Calculations on InS (Pnnm) with DD-r2SCANH yield a calculated widest gap near the Fermi level of 2.391 eV and a calculated gap between filled and empty levels of 2.391 eV. Experiment gives InS (Pnnm) a band gap of 2.07 eV (orthorhombic, 4.2 K).
With HSE06, we obtain for a neutral Ca-on-Ba antisite in Ba4CaF10 (I4/m) (30-atom cell) a calculated widest gap near the Fermi level of 8.473 eV and a calculated gap between filled and empty levels of 8.473 eV.
With rVV10, we obtain for a neutral Va<sub>Sb</sub> center (next to 1 Se and 5 Te) in Sb<sub>2</sub>SeTe<sub>2</sub> (P-1, triclinic) (30-atom cell) a calculated widest gap near the Fermi level of 0.270 eV and a calculated gap between filled and empty levels of 0.000 eV. Experiment gives undoped Sb2SeTe2 (alloy, R-3m) a band gap of 0.24 eV (300 K, infrared transmission).
Calculations on a Sc<sub>La</sub> center in BaLaAlS<sub>4</sub> (P2<sub>1</sub>/m, monoclinic) (1 in 4) with HSE06 yield a calculated widest gap near the Fermi level of 2.715 eV and a calculated gap between filled and empty levels of 2.715 eV.
Calculations on Zn<sub>6</sub>SeTe<sub>5</sub> (Pmm2, orthorhombic) with HSE06 yield a calculated widest gap near the Fermi level of 1.975 eV and a calculated gap between filled and empty levels of 1.975 eV.
With HSE06, we obtain for a Cl<sub>S</sub> center (site 1 of 3) in gamma-Li<sub>3</sub>PS<sub>4</sub> (1 in 16) a calculated widest gap near the Fermi level of 1.731 eV, a calculated gap between filled and empty levels of 1.731 eV, a net spin moment of the cell of 1 μB and a largest spin moment on one atom of 0.278 μB.
With GAM, we obtain for Mg<sub>2</sub>Cd<sub>2</sub>Zn<sub>4</sub>AsTe<sub>7</sub> (P1, triclinic) (close pair) (remark: doubtful: the moment doesn't fit the electron count, so bands are partly filled on this k-mesh) a calculated widest gap near the Fermi level of 1.275 eV and a calculated gap between filled and empty levels of 0.000 eV.
With PBEsol+D3(BJ), we obtain for a Cl<sub>Se</sub> center (site 1 of 5) in Sn<sub>3</sub>GeS<sub>3</sub>Se<sub>5</sub> (Pm, monoclinic) (1 in 10) a calculated widest gap near the Fermi level of 0.323 eV and a calculated gap between filled and empty levels of 0.000 eV.
With DD-PBE0, we obtain for Te substituting for Mg in Mg2C (Fm-3m) (1 in 32) a calculated widest gap near the Fermi level of 1.008 eV and a calculated gap between filled and empty levels of 1.008 eV.
With HSE06, we obtain for SrCu<sub>2</sub>O<sub>2</sub> (I4<sub>1</sub>/amd, tetragonal) a calculated widest gap near the Fermi level of 3.233 eV and a calculated gap between filled and empty levels of 3.233 eV. Experiment gives SrCu2O2 (I41/amd) a band gap of 3.2 eV (p-type).
With rSCAN, we obtain for a neutral Va<sub>S</sub> center (site 1 of 2) in CdS (P6<sub>3</sub>mc, hexagonal) (32-atom cell) a calculated widest gap near the Fermi level of 1.500 eV and a calculated gap between filled and empty levels of 1.500 eV. Experiment gives undoped CdS (hexagonal (greenockite)) a band gap of 2.42 eV (direct).
With PBEsol, we obtain for an Al<sub>Ge</sub> center in NaGaGeS<sub>4</sub> (I-4, tetragonal) (1 in 4) a calculated widest gap near the Fermi level of 2.689 eV and a calculated gap between filled and empty levels of 0.000 eV.